Simulation summary

NaAg11Sb4O16 (P2) was studied in HSE06, where its mean atomic volume equals 14.0 Å³ per atom.

Within rev-vdW-DF2, monoclinic ZnTa2BrCl5 (Cm) is found to have a mean atomic volume of 21.2 Å³ per atom.

Within MACE-MPA-0 (machine-learned potential), orthorhombic NiPt5Ge4 (Amm2) is found to have a mean atomic volume of 15.9 Å³ per atom.

Within PBEsol, orthorhombic Ni6RhCo5Zr4 (Fmmm) is found to have a mean atomic volume of 12.8 Å³ per atom.

Within PBEsol, tetragonal Ga2Ni4Sr (I4/mcm) is found to have a mean atomic volume of 14.7 Å³ per atom.

BeAg2SnS4 (I-4) was studied in HSE06, where its mean atomic volume equals 21.3 Å³ per atom.

Ga2TeSe (C2/m) was studied in r2SCAN+rVV10, where its mean atomic volume equals 27.7 Å³ per atom.

Within r2SCAN, orthorhombic NbHf3CN2 (Imm2) is found to have a mean atomic volume of 13.2 Å³ per atom.

Within PBEsol, rhombohedral ordered Cd0.5Zn0.5Se0.75Te0.25 (R3m) is found to have a mean atomic volume of 26.6 Å³ per atom.

Within r2SCAN, monoclinic ordered In0.4Al0.6As (Cm) is found to have a mean atomic volume of 24.9 Å³ per atom.

Within PET-OMat-S (machine-learned potential), trigonal Co5Fe3 (P3m1) is found to have a mean atomic volume of 10.7 Å³ per atom.

LaNb2O6 (C2/m) was studied in SevenNet-0 (machine-learned potential), where its mean atomic volume equals 14.9 Å³ per atom.

orthorhombic PdCuIr2 (F222) was studied in PBEsol, where its mean atomic volume equals 13.5 Å³ per atom.

Within r2SCAN, monoclinic YLa5P2As4 (C2/m) is found to have a mean atomic volume of 28.3 Å³ per atom.

Within r2SCAN, tetragonal UNa4O5 (I4/m) is found to have a mean atomic volume of 13.0 Å³ per atom.

In experiments on InBiO3 (Pna21), the volume is 13.99 Å³/atom (diffraction). Within MACE-MPA-0 (machine-learned potential), orthorhombic InBiO3 (Pna2_1) is found to have a mean atomic volume of 14.6 Å³ per atom.

Al4PN3 (Pm-3m) was studied in LAK, where its mean atomic volume equals 10.4 Å³ per atom.

cubic In2Ti6Se (Fm-3m) was studied in MACE-MPA-0+D3(BJ) (machine-learned potential), where its mean atomic volume equals 17.9 Å³ per atom.

tetragonal GaTi3N (P4/mbm) was studied in PBEsol, where its mean atomic volume equals 13.4 Å³ per atom.

Al2Te2ClI (P1) was studied in MACE-MPA-0+D3(BJ) (machine-learned potential), where its mean atomic volume equals 33.3 Å³ per atom.

Within r2SCAN, monoclinic ordered WAl0.5Ga0.5Se4 (Cm) is found to have a mean atomic volume of 21.9 Å³ per atom.

InYZn (P-62m) was studied in PET-OMAD-S (machine-learned potential), where its mean atomic volume equals 21.5 Å³ per atom.

Cs2NH5 (Cm) was studied in LDA, where its mean atomic volume equals 17.9 Å³ per atom.

Within r2SCAN, scheelite SrWO4 (I41/a) is found to have a mean atomic volume of 14.8 Å³ per atom.

Within SevenNet-0+D3(BJ) (machine-learned potential), monoclinic Sb2Si2O7 (C2/m) (remark: doubtful: it relaxed to a cell whose proportions differ from the given one's by over 8%) is found to have a mean atomic volume of 13.2 Å³ per atom.

Within MACE-MPA-0 (machine-learned potential), orthorhombic Mo3TaCN (Imm2) is found to have a mean atomic volume of 12.6 Å³ per atom.

Within r2SCAN, orthorhombic Sn4MoRe3W4 (Amm2) is found to have a mean atomic volume of 18.3 Å³ per atom.

Mn3Si2 (R-3m) was studied in PET-OMat-S (machine-learned potential), where its mean atomic volume equals 12.8 Å³ per atom.

Within PET-MAD-S 1.6 (machine-learned potential), tetragonal ordered LuSe0.5S0.5 (P4/mmm) is found to have a mean atomic volume of 20.8 Å³ per atom.

Sr3Cu2Ga7 (C2/m) was studied in r2SCAN, where its mean atomic volume equals 20.1 Å³ per atom.

monoclinic ordered Hf0.5Zr0.5TiCN (C2/m) was studied in PET-OMat-S (machine-learned potential), where its mean atomic volume equals 11.2 Å³ per atom.

Experimentally, PtSi (Pnma) has a volume of 14.79 Å³/atom (diffraction). Within PET-OMAD-S (machine-learned potential), MnP-type PtSi is found to have a mean atomic volume of 14.9 Å³ per atom.